Calculated properties

Calculations on zinc-blende mercury selenide [F-43m] (at 0.5 GPa) with PBE (remark: without LO-TO splitting) yield a highest Γ-point phonon frequency of 115 1/cm. In experiments on HgSe (F-43m) at ambient pressure, the highest zone-centre phonon is 132 cm⁻¹ (far-infrared reflectivity).

Calculations on AgLaO2 [R-3m] (uniaxial [0001] strain of -1%) with LDA (remark: without LO-TO splitting) yield a highest Γ-point phonon frequency of 614 1/cm.

Calculations on zirconium titanate [I-4m2] (-3% biaxial strain parallel to (001), zero out-of-plane strain) with PBE (remark: without LO-TO splitting) yield a highest Γ-point phonon frequency of 734 1/cm. Experimentally, unstrained ZrTiO4 (alloy, Pbcn) has a highest zone-centre phonon of 799 cm⁻¹ (Raman spectroscopy).

Calculations on Cd4SSeTe2 [Pm] with Stillinger-Weber (force field) (remark: without LO-TO splitting) yield a highest Γ-point phonon frequency of 347 1/cm.

With rigid-ion Morse (force field), we obtain for TiSiO4 [Pmma] (remark: without LO-TO splitting) a highest Γ-point phonon frequency of 1058 1/cm.

With MACE-MPA-0 (machine-learned potential), we obtain for AgCuAl4 [P4/mmm] (remark: without LO-TO splitting) a highest Γ-point phonon frequency of 291 1/cm.

With PBEsol, we obtain for beta-mercury sulfide [F-43m] (remark: without LO-TO splitting) a highest Γ-point phonon frequency of 171 1/cm. Experimentally, HgS (F-43m) has a highest zone-centre phonon of 177 cm⁻¹ (film, optical spectra).

Calculations on Al2RhRu [P4/mmm] with PET-OMat-S (machine-learned potential) (remark: without LO-TO splitting) yield a highest Γ-point phonon frequency of 338 1/cm.

Calculations on Co4GeSn [P-6m2] with MACE-MPA-0 (machine-learned potential) (remark: without LO-TO splitting) yield a highest Γ-point phonon frequency of 290 1/cm.

Calculations on AlCu2InO4 [P-3m1] (uniaxial [1-100] strain of +3.6%) with PBE (remark: without LO-TO splitting) yield a highest Γ-point phonon frequency of 714 1/cm.

Calculations on Au4FN [P-43m] (at 2.5 GPa) with PET-MAD-S 1.6 (machine-learned potential) (remark: without LO-TO splitting) yield a highest Γ-point phonon frequency of 685 1/cm.

With SevenNet-0 (machine-learned potential), we obtain for Sb4Si3 [Fd-3m] (remark: without LO-TO splitting) a highest Γ-point phonon frequency of 278 1/cm.

Calculations on ScAlO3 [Pm-3m] with PBE (remark: without LO-TO splitting) yield a highest Γ-point phonon frequency of 837 1/cm.

Calculations on tin nitride [P31c] with SevenNet-l3i5 (machine-learned potential) (remark: without LO-TO splitting) yield a highest Γ-point phonon frequency of 699 1/cm.

With PBEsol, we obtain for Hf3O8Zr [Pmm2] (remark: without LO-TO splitting) a highest Γ-point phonon frequency of 688 1/cm.

With rigid-ion Morse (force field), we obtain for BaAl2SnO6 [I-42m] (remark: without LO-TO splitting) a highest Γ-point phonon frequency of 816 1/cm.

Calculations on wurtzite copper(I) chloride (uniaxial [1-100] strain of +1.6%) with PBE (remark: without LO-TO splitting) yield a highest Γ-point phonon frequency of 243 1/cm. Experimentally, unstrained CuCl (F-43m) has a highest zone-centre phonon of 173 cm⁻¹ (single crystal, 80 K, Raman).

Calculations on a freestanding sheet of MoS4W with PBE+U (remark: without LO-TO splitting) yield a highest Γ-point phonon frequency of 446 1/cm.

With MEAM (force field), we obtain for hcp aluminum (-2.4% isotropic strain within the (0001) plane) (remark: without LO-TO splitting) a highest Γ-point phonon frequency of 289 1/cm.

With PBEsol, we obtain for rutile hafnium oxide (uniaxial [100] strain of -3%) (remark: without LO-TO splitting) a highest Γ-point phonon frequency of 807 1/cm. Measurements on unstrained HfO2 (P21/c) find a highest zone-centre phonon of 773 cm⁻¹ (Raman scattering).

Calculations on GeMg4O8Si [P3m1] with rigid-ion Morse (force field) (remark: without LO-TO splitting) yield a highest Γ-point phonon frequency of 887 1/cm.

With PET-OMat-S (machine-learned potential), we obtain for lanthanum hexaboride [Pm-3m] (remark: without LO-TO splitting) a highest Γ-point phonon frequency of 1263 1/cm. Measurements on LaB6 (Pm-3m) find a highest zone-centre phonon of 1262 cm⁻¹ (single crystal, A1g mode, highest of the Raman-active modes, Raman scattering).

Calculations on W3MoS8 [P-6m2] (-1.2% uniaxial strain along [0001]) with PBE+D3(BJ) (remark: without LO-TO splitting) yield a highest Γ-point phonon frequency of 468 1/cm.

Calculations on HgMgSe2 [P3m1] (at 1 GPa) with SevenNet-l3i5 (machine-learned potential) (remark: without LO-TO splitting) yield a highest Γ-point phonon frequency of 260 1/cm.